Simulation summary

## CuNi5 (P-6m2), (0001) in-plane biaxial strain of -0.75%
vdW-DF2 results
magnetic moment: 0.40 Bohr magnetons per atom

## Pt7Y (Fm-3m), in the ScPt7 lattice
r2SCAN+rVV10 results
remark: doubtful
DOS within ~0.2 eV of E_F: 0.908 states/eV per atom

## CoPSe (P21/c), +2.4% biaxial strain in the (100) plane
r²SCAN results
remark: doubtful: two programs disagree under PBEsol
E_strain: 17.80 meV/atom

## V4Se7S (P3m1), ferromagnetic order
rVV10 results
magnetic moment: 0.32 Bohr magnetons per atom

## WTiZr2Si4 (Pm), (001) in-plane biaxial strain of +2.25%
SCAN results
DOS within ~0.2 eV of E_F: 0.536 states/eV per atom

## LiK2Sb (Cmcm)
GGA-PBEsol results
lowest q = 0 optical phonon frequency ν_opt (minus sign if imaginary): 59.93 cm⁻¹

## Mg3Pb3Se2Te4 (P3m1)
GGA-PBEsol results
E_form: -0.57 eV per atom

## GaMnVC (P-6m2)
GGA-PBEsol results
magnetic moment: 0.29 Bohr magnetons per atom

## MoSrS4 (I41/amd)
M06-SX results
computed bandgap energy: 2.09 eV

## Na4Si3Ge (Pmm2), (010) in-plane biaxial strain of +1%
r²SCAN results
DOS within ~0.2 eV of E_F: 0.262 states/eV per atom
E_strain: 1.267 meV/atom
mean in-plane stress σ_∥ (positive = tensile): 0.852 GPa

## BiCuAg (I4/mmm)
LDA results
compression modulus: 91 GPa

## VRhCoIr (Pmmm)
GGA-PBEsol results
DOS within ~0.2 eV of E_F: 0.624 states/eV per atom
Fermi velocity averaged over the Fermi surface: 4.098 10⁵ m/s

## AlGaSc6 (P-6m2)
MACE-MPA-0 (machine-learned potential) results
E_form: -0.31 eV per atom

## NiSr2O2ClI (I4mm)
r²SCAN results
DOS within ~0.2 eV of E_F: 0.281 states/eV per atom
spin polarization near the Fermi level: -68.32 %
maximum spin magnetic moment on a single atom: 1.092 μB

## C9H11ClN2O (P-1), at 0.5 GPa
r2SCAN+D3(BJ) results
V/N: 9.4 Å^3/atom
measured: C9H11ClN2O (P-1) at ambient pressure: volume = 10.41 Å³/atom (293 K, diffraction)

## Zn7CaO12 (Im-3), (001) in-plane biaxial strain of +1%
r²SCAN results
crystal density: 5.533 g/cc
mean nearest-neighbour distance: 1.953 angstrom
shortest center-to-vertex distance in the Zn coordination polyhedron: 1.895 angstrom
longest Zn bond length in the first coordination shell: 2.018 angstrom
strain perpendicular to the (001) plane: -1.131 %

## InGa5P4Sb2 (Pmm2)
PET-OMat-S (machine-learned potential) results
Debye temperature from elastic wave velocities: 319.4 K

## C6H14N4O6 (P21/c), under biaxial strain of +4.5% in the (100) plane, other dimensions fixed
r2SCANh results
computed bandgap energy: 4.49 eV

## V2MoTe6 (P-6m2)
r2SCAN+rVV10 results
V/N: 26.9 Å^3/atom

## Al3S4 (Fd-3m)
GGA-PBEsol results
compression modulus: 88 GPa

## silicon carbide (SiC) (R-3m)
GGA-PBEsol results
V/N: 11.0 Å^3/atom
measured: SiC (R3m): volume = 10.33 Å³/atom (diffraction)

## Fe2CoNb3 (P4/mmm)
r²SCAN results
crystal density: 8.540 g/cc
mean nearest-neighbour distance: 2.664 angstrom
cell parameter a: 3.084 angstrom
lattice constant c: 9.186 angstrom
average of the 8 shortest interatomic distances from the Co site: 2.667 angstrom

## Cu2CdSnSeTe3 (P1)
MACE-MPA-0 (machine-learned potential) results
V/N: 29.8 Å^3/atom

## Al2CuCoRu2Ti2 (I-4)
MACE-MPA-0 (machine-learned potential) results
compression modulus: 190 GPa

## Ga3InAsSb3 (Amm2)
r²SCAN results
crystal density: 5.512 g/cc
mean nearest-neighbour distance: 2.583 angstrom
cell parameter a: 4.337 angstrom
unit cell dimension b: 8.659 angstrom
lattice constant c: 12.26 angstrom
average of the 4 shortest interatomic distances from the Ga site: 2.629 angstrom

## Ga3AlSi4O14 (P1)
HSE12s results
computed bandgap energy: 6.56 eV

## Bi6Sn3SbAs2 (C2/m)
r²SCAN results
V/N: 30.0 Å^3/atom

## NiIr3 (R-3m)
GGA-PBEsol results
DOS within ~0.2 eV of E_F: 1.281 states/eV per atom
Fermi velocity averaged over the Fermi surface: 4.054 10⁵ m/s
spin polarization near the Fermi level: -3.84 %
maximum spin magnetic moment on a single atom: 0.087 μB

## Co8InSiAl6 (Fmmm)
GGA-PBEsol results
DOS within ~0.4 eV of E_F: 0.576 states/eV per atom
spin polarization near the Fermi level: 11.17 %
maximum spin magnetic moment on a single atom: 0.237 μB

## Pd3Ni3Co2 (P2/m), ε_[010] = +2%, uniaxial
GGA-PBEsol results
V/N: 12.2 Å^3/atom

## Sc2VAsO8 (I-4)
GGA-PBEsol results
E_form: -2.65 eV per atom

## Cs3SO4Br (P-43m)
PBEsol+D3 results
remark: doubtful
m_h* (harmonic average over directions): 5.624 m₀